First-principles data

MS2 gives VNbCP (P-6m2, hexagonal) (-2.4% biaxial strain in the (10-10) plane) a calculated VBM–CBM gap of 0.0 eV.

In the lab, Mo2N (phase not stated) shows a formation enthalpy of -19.5 kcal/mol (298.15 K, combustion calorimetry). DFT (PBE) gives Mo2N (dimolybdenum nitride) (R-3m, rhombohedral) a formation enthalpy of -0.3 eV per atom.

r2SCAN meta-GGA gives Sn9Si7 (Cmm2, orthorhombic) (+1.6% biaxial strain in the (001) plane) a calculated minimum vertical band gap of 0.319 eV.

DFT (PBEsol) predicts that Y3Sc2InN6 (P2/m) (+0.75% uniaxial strain along [100]) has a me* of 0.24 m0.

PW91 gives InGaAs2 (P3m1, trigonal) a formation enthalpy of -0.3 eV per atom.

In the lab, CoTi2 (Fd-3m) shows a volume of 12.70 Å³/atom (diffraction). MACE-MPA-0 (machine-learned potential) gives CoTi2 (Fm-3m, cubic) an average volume per atom of 16 Å3/atom.

rev-vdW-DF2 predicts that Ti2WMoTe8 (P-6m2, hexagonal) (+0.8% uniaxial strain along [1-100]) has an average volume per atom of 26 Å3/atom.

DFT (PBEsol) gives zinc-blende HgSe (F-43m) (+2.4% biaxial strain in the (001) plane, other dimensions held) a wavenumber of the lowest-lying optical phonon at the Brillouin zone centre (negative if imaginary) of 109.1 cm-1.

DFT (PBE) gives FeCo6Pt7 (P4/mmm) (at 5 GPa) a net magnetic moment μ of 1.2 Bohr magnetons per atom.

RPBE predicts that MgPb3 (P-6m2, hexagonal) has an elastic stiffness coefficient c13 of 26.63 GPa, an elastic stiffness coefficient c33 of 45.58 GPa, an elastic stiffness coefficient c44 of 5.02 GPa, a Poisson's ratio from the Hill-averaged bulk and shear moduli of 0.401, a longitudinal wave velocity of the polycrystalline aggregate of 2.209 km s⁻¹ and an aggregate shear-wave velocity VS of 0.897 km s⁻¹.

PW91 predicts that Fe7Pt (Cmmm, orthorhombic) has a net magnetic moment μ of 2.1 Bohr magnetons per atom.

PBE+D3(BJ) predicts that MgH4ZnO4 (P2/m, monoclinic) (-1.2% biaxial strain in the (100) plane) has an out-of-plane strain normal to (100) of 0.614 %.